DFT results

Crystal, Space group, System, observed, Functional, Remark, Result
ordered Sn0.5Si0.5O2, "I4_1md, tetragonal", -, -, DFT (LDA), -, calculated min. direct gap 1.879 eV
HfMo, Pm-3m, on the lattice of TiMo, -, DFT (PBEsol), -, calculated electronic band gap 0.00 eV
ZnCd5SSe5, "Pm, monoclinic", -, -, PBE0@PBE, -, calculated min. direct gap 2.099 eV
MoTiGeSi3, "C2, monoclinic", "(001) biaxial strain, ε∥ = -2.25%, ε⊥ = 0", -, RPBE, -, DOS near EF (about ±0.2 eV) 0.407 states/eV per atom; total energy per atom referenced to zero strain 15.80 meV atom⁻¹; mean in-plane stress σ∥ (positive = tensile) -8.251 GPa
Al3In3PAs5, "Cm, monoclinic", -3% [001] uniaxial strain, -, DFT (PBEsol), -, electron effective mass 0.06 mₑ
anatase (titanium dioxide), -, P = 4.5 GPa, "TiO2 (anatase, I41/amd) at ambient pressure: highest zone-centre phonon 639 cm⁻¹ (powder, Raman)", DFT (PBE), without LO-TO splitting, ω_max(Γ) 620 cm^-1
K2TeCl3I3, "R3m, rhombohedral", -, -, DFT (LDA), -, electron effective mass 0.44 mₑ
LiAgGeS3, P21, -, -, PBE+D3(BJ), -, electron effective mass 0.33 mₑ
Au2KBr3, "Cmcm, orthorhombic", -, -, DFT (LDA), -, electron effective mass 0.84 mₑ
NiPd3Ge4, "Pm, monoclinic", P = 10 GPa, -, DFT (PBE), -, V/N 15.0 Å³/atom
ordered Sc0.8In0.2N, "C2/m, monoclinic", -, -, SevenNet-l3i5+D3(BJ) (machine-learned potential), without LO-TO splitting, ω_max(Γ) 623 cm^-1
AlMn6Ge, "P4/mmm, tetragonal", -, -, PET-OMat-S (machine-learned potential), not the ground state; doubtful: it relaxed to a cell whose proportions differ from the given one's by over 8%; without LO-TO splitting, ω_max(Γ) 368 cm^-1
GaBiAu2O4, "P-3m1, trigonal", -, -, DFT (LDA), without LO-TO splitting, ω_max(Γ) 672 cm^-1
GaAlBN3, P3m1, -, -, DFT (r2SCAN), -, harmonic average of the effective mass of holes over crystal directions 0.566 mₑ
ordered In0.2Al0.8As0.8Sb0.2, "Imm2, orthorhombic", -2.4% [100] uniaxial strain, -, DFT (LDA), -, longest Al–X distance (X = first-shell neighbor) 2.607 Å; avg. transverse strain εT 0.641 %
ordered Mg2Ge0.5Si0.5O4, "P3m1, trigonal", +1.6% [0001] uniaxial strain, -, DFT (r2SCAN), -, avg. transverse strain εT -0.370 %
NaAlSi, P4/nmm, +2.25% biaxial strain in the (001) plane, unstrained NaAlSi (P4/nmm): volume 21.03 Å³/atom (diffraction), PET-OMat-S (machine-learned potential), -, V/N 21.7 Å³/atom
BaCaSn2O6, P4mm, -, -, SCAN, doubtful: it includes the strain energy of another functional's geometry, heat of formation -2.41 eV per atom
cubic cesium antimonide, -, -, -, PBE+rVV10L, -, harmonic average of the effective mass of holes over crystal directions 0.735 mₑ
BeNaSb, "P6_3/mmc, hexagonal", biaxially strained by -0.8% in the (0001) plane, -, DFT (PBEsol), without LO-TO splitting, ω_max(Γ) 552 cm^-1
NbNaO2S, "P4/mmm, tetragonal", -, -, DFT (PBEsol), -, cell length a 3.913 Å; c-axis length 4.972 Å; density 3.925 g/cm^3; mean nearest-neighbour distance 2.224 Å; shortest Na nearest-neighbour distance 2.767 Å; longest Na–X distance (X = first-shell neighbor) 2.767 Å
NiCo2Fe2, "R3m, rhombohedral", "(0001) biaxial strain, ε∥ = -4.5%, ε⊥ = 0", -, DFT (PBE), -, magnetic moment per atom 1.53 μB per atom
HfSi2N4, "I-42d, tetragonal", -, -, DFT (LDA), -, V/N 10.1 Å³/atom
wurtzite Si0.5Ge0.5, -, biaxially strained by -1.6% in the (0001) plane, -, Tersoff (force field), -, V/N 20.8 Å³/atom
Zn3SiO5, "P4/nmm, tetragonal", biaxially strained by +1% in the (001) plane, -, DFT (PBE), -, cell length a 6.530 Å; c-axis length 4.688 Å; density 5.054 g/cm^3; mean nearest-neighbour distance 1.814 Å; shortest Zn nearest-neighbour distance 1.914 Å; longest Zn–X distance (X = first-shell neighbor) 2.405 Å
cobalt aluminide, "R-3m, rhombohedral", biaxially strained by -1% in the (0001) plane, -, DFT (PBEsol), -, magnetic moment per atom 0.27 μB per atom
LaCsO2, "P4mm, tetragonal", -, -, DFT (PBE), doubtful: it includes the strain energy of another functional's geometry, heat of formation -2.14 eV per atom
rubidium nickel chloride, "P6_3/mmc, hexagonal", +2% [0001] uniaxial strain, unstrained RbNiCl3 (P63/mmc): volume 24.74 Å³/atom (diffraction), PET-OMat-S+D3(BJ) (machine-learned potential), -, V/N 24.4 Å³/atom
W6LiSe8, "R-3, rhombohedral", -, -, vdW-DF-cx, -, V/N 20.3 Å³/atom
SnMgO2, "P4/nmm, tetragonal", -, -, r²SCAN+D3(BJ), -, V/N 14.3 Å³/atom
ordered Cd0.25Zn0.75O, "Pm, monoclinic", -, "Cd0.25Zn0.75O (alloy, P63mc): band gap 2.46 eV (film, near-band-edge luminescence)", hybrid DFT (HSE06), -, calculated min. direct gap 1.922 eV
rutile SnO2, P42/mnm, -, "a = 4.73, c = 3.18 Å (cassiterite), density 6.85 g/cm³ (rutile)", DFT (PBE), -, cell length a 4.832 Å; c-axis length 3.243 Å; density 6.612 g/cm^3; mean nearest-neighbour distance 2.092 Å; shortest Sn nearest-neighbour distance 2.092 Å; longest Sn–X distance (X = first-shell neighbor) 2.095 Å